DFT results

[DFT-LDA] PbBr2 (space group P63mc): computed min. direct gap = 2.150 eV; vs experiment: PbBr2 (Pnma): optical gap = 3.97 eV (8 K, polarized reflectance)
[GFN1-xTB (tight binding)] trigonal ordered In₀.₇₅Ga₀.₂₅N (space group P3m1), +2.4% (101̄0) biaxial strain: volume = 16.6 Å^3/atom
[HSE06@PBE] monoclinic Cs₃KAg₂Sb₂ (space group Pm), +1.5% (001) biaxial strain: computed min. direct gap = 1.610 eV
[AM05] tetragonal cupric oxide (space group P4₂/mmc), under uniaxial strain of -2% in the [110] direction: near-Fermi-level density of states (DOS, window half-width ≈ 0.2 eV) = 0.549 states/eV per atom, average Fermi velocity = 3.022 10⁵ m/s, elastic strain energy = 0.060 meV per atom, uniaxial stress (tension positive) = -0.036 GPa
[DFT (PBEsol)] rhombohedral ordered Hf₀.₅Zr₀.₅N (space group R3m): wavenumber of the lowest-lying optical phonon at the Brillouin zone centre (negative if imaginary) = 113.2 cm^-1
[DFT (PBEsol)] tetragonal KLiSnN₂ (space group P4̄m2), +1% (100) biaxial strain: wavenumber of the lowest-lying optical phonon at the Brillouin zone centre (negative if imaginary) = 85.79 cm^-1
[DFT (PBE)] HoCrAs (space group Pnma) (remark: 4f levels left out): computed E_CBM − E_VBM over the mesh k-points only (may exceed the true E_g, taken as 0 if below 0.1 eV) = 0.00 eV
[DFT-LDA] CuPt-ordered GaSb₀.₅As₀.₅: volume = 25.0 Å^3/atom
[DFT (PBEsol)] tetragonal ordered In₀.₆Al₀.₄N (space group I4̄m2): average electron effective mass = 0.09 m_0
[WC] Hg4SnSe5 (space group I4/mmm): near-Fermi-level density of states (DOS, window half-width ≈ 0.2 eV) = 0.270 states/eV per atom
[r2SCAN meta-GGA] dhcp aluminum (space group P6₃/mmc), +2% (0001) biaxial strain: volume = 16.3 Å^3/atom; vs experiment: unstrained Al (Fm-3m): volume = 16.41 Å³/atom (diffraction)
[r2SCAN meta-GGA] orthorhombic K₅CsS₆ (space group Amm2) (remark: doubtful): directional harmonic mean hole mass ⟨1/m_h*⟩⁻¹ = 2.929 m_0